Calculated properties

HfLiZr2 [Pmm2], under uniaxial strain of +0.75% in the [001] direction by MACE-MPA-0 (machine-learned potential) => atomic volume 21.6 Å3/atom
α-Ti [P63/mmc], +1.5% uniaxial strain along [11-20] by GFN1-xTB (tight binding) => atomic volume 18.4 Å3/atom [measured: unstrained Ti (P63/mmc): volume = 17.66 Å³/atom (diffraction)]